First-principles data

formula & symmetry & observed & theory & bulk modulus [GPa] \\
\hline
hexagonal YZrB$_4$ & P6/mmm & - & r²SCAN & 202 \\
tetragonal PdCu$_3$ & P4/nmm & - & r²SCAN & 168 \\
Sc7Ge3S4 & I4/mmm & - & r²SCAN & 92 \\
tetragonal Ni$_4$H$_3$ & I4/mmm & - & r²SCAN & 212 \\
orthorhombic Zr$_3$NiSb$_7$ & Pnma & - & r²SCAN & 95 \\
orthorhombic NiBi & Cmcm & - & DFT-LDA & 114 \\
AgMnSn6O16 & Pmmm & - & r²SCAN & 198 \\
rhombohedral RbZr$_6$O$_{12}$ & R$\bar{3}$ & - & r²SCAN & 117 \\
hexagonal Hf$_2$BN & P6$_3$/mmc & - & r²SCAN & 232 \\
monoclinic CaSiO$_3$ & C2/c & bulk modulus = 86 GPa (single crystal, single-crystal X-ray diffraction in a diamond-anvil cell to 9.94 GPa) & r²SCAN & 80 \\
rhombohedral InSCl & R3m & - & r2SCAN+rVV10 & 29 \\
CoB & Pnma & - & r²SCAN & 326 \\
tetragonal RbLiMn$_2$As$_2$ & P4/nmm & - & r²SCAN & 29 \\
L21 ScPd$_2$Al & - & - & r²SCAN & 143 \\
orthorhombic VCoB$_3$ & Cmcm & - & r²SCAN & 306 \\
monoclinic Sc$_3$SbTe$_3$ & P2/m & - & r2SCAN+rVV10 & 44 \\
tetragonal Th$_5$Ag$_2$Bi & I4/mcm & - & r²SCAN & 75 \\
cubic TiCoRuGa & F$\bar{4}$3m & - & r²SCAN & 222 \\
ilmenite-type ZnTiO3 & R-3 & - & r2SCAN+U+rVV10 & 199 \\
orthorhombic Ta & Cmmm & Ta (Im-3m): bulk modulus = 196 GPa (298 K) & r²SCAN & 205 \\
orthorhombic TiSi$_2$P$_2$SeS & Pnma & - & r²SCAN & 31 \\
cubic Cs$_{16}$Ag$_7$BiIn$_8$Cl$_{48}$ & Fm$\bar{3}$m & - & r²SCAN & 30 \\
tetragonal AgZn$_2$GaSe$_4$ & I$\bar{4}$2m & - & r2SCAN+rVV10 & 65 \\
La3Ge5 & Cmcm & - & r²SCAN & 73 \\
C3H10PO3N & P21 & - & r2SCAN+rVV10 & 18 \\
rhombohedral HgGeF$_6$ & R$\bar{3}$ & - & r2SCAN+rVV10 & 39 \\
orthorhombic TaCoB & Pnma & - & r²SCAN & 291 \\
hexagonal Sc$_2$MoGaC$_2$ & P6$_3$/mmc & - & r²SCAN & 143 \\
orthorhombic Mo$_2$GaB$_2$ & Cmmm & - & r²SCAN & 250 \\
rhombohedral RbNdO$_2$ & R$\bar{3}$m & - & r²SCAN & 77 \\
Cd2Sn2TeI6 & P-3m1 & - & r2SCAN+rVV10 & 19 \\
millerite (NiS) & R3m & bulk modulus = 111 GPa (single crystal, single-crystal X-ray diffraction to 34.7 GPa) & r²SCAN & 75 \\